stishovite (SiO2) (P42/mnm): calculated and measured properties

Grüneisen parameter at 300 K
- calculated, r²SCAN: 1.225
- calculated, GGA-PBEsol: 1.218
- calculated, PET-OMAD-S (machine-learned potential): 1.256
- calculated, LDA: 1.147
- lab: 1.2 (stishovite)
- lab: 1.68 (polycrystal, 298 K, thermal Gruneisen parameter from measured heat capacity)
- lab: 1.35 (stishovite, 298 K)

Young's modulus
- calculated, PET-OMAD-S (machine-learned potential): 491.7 GPa
- calculated, GGA-PBEsol: 511.4 GPa
- calculated, PET-MAD-S 1.6 (machine-learned potential): 529.5 GPa
- calculated, r²SCAN+rVV10: 552 GPa
- calculated, CHGNet 0.3.0 (machine-learned potential): 358.3 GPa
- calculated, MACE-MPA-0 (machine-learned potential): 489.5 GPa
- calculated, LDA: 534.4 GPa
- calculated, rigid-ion Morse (force field): 373.1 GPa
- calculated, BLYP: 447.4 GPa
- calculated, r²SCAN: 546 GPa
- calculated, SevenNet-0 (machine-learned potential): 509.2 GPa
- calculated, PET-OMat-S (machine-learned potential): 472.3 GPa
- calculated, r²SCAN+D3(BJ)-ATM: 553.4 GPa
- calculated, GGA-PBE: 484.3 GPa
- lab: 536.2 GPa (stishovite)
- lab: 531 GPa (ultrasonic sound velocities)
- lab: 536.16 GPa (stishovite, 298 K, isotropic aggregate average from single-crystal elastic constants)

Density
- calculated, B3LYP: 4.21 g/cm³
- calculated, HSE: 4.29 g/cm³
- calculated, GGA-PBE: 4.133 g/cm³
- calculated, r²SCAN+D4: 4.3 g/cm³
- calculated, r²SCAN: 4.27 g/cm³
- calculated, HSEsol: 4.36 g/cm³
- calculated, r²SCAN+U: 4.27 g/cm³
- calculated, PBE0: 4.29 g/cm³
- calculated, GGA-PBEsol: 4.228 g/cm³
- calculated, r²SCAN+rVV10: 4.29 g/cm³
- calculated, LDA: 4.308 g/cm³
- calculated, r²SCAN0: 4.36 g/cm³
- lab: 4.28 g/cm³ (stishovite, 298 K, crystallographic)
- lab: 4.287 g/cm³ (stishovite, X-ray density)

C33
- calculated, r²SCAN: 766.7 GPa
- calculated, PET-MAD-S 1.6 (machine-learned potential): 723.1 GPa
- calculated, BLYP: 643.2 GPa
- calculated, rigid-ion Morse (force field): 601.7 GPa
- calculated, PET-OMAD-S (machine-learned potential): 687 GPa
- calculated, PET-OMat-S (machine-learned potential): 687.7 GPa
- calculated, GGA-PBEsol: 716.2 GPa
- calculated, r²SCAN+D3(BJ)-ATM: 772.9 GPa
- calculated, GGA-PBE: 691.4 GPa
- calculated, MACE-MPA-0 (machine-learned potential): 682.5 GPa
- calculated, CHGNet 0.3.0 (machine-learned potential): 484.3 GPa
- calculated, SevenNet-0 (machine-learned potential): 707.3 GPa
- calculated, LDA: 742.1 GPa
- lab: 775 GPa (stishovite, Brillouin scattering)
- lab: 776 GPa (stishovite (rutile structure), 298 K)